Computed values

When GaP (on the lattice of InP) is calculated with GFN1-xTB (tight binding) (remark: without LO-TO splitting), the ω_max(Γ) is 223 cm⁻¹. When unstrained GaP (zinc blende, F-43m) is measured, the highest zone-centre phonon is 367.3 cm⁻¹ (300 K, Raman scattering).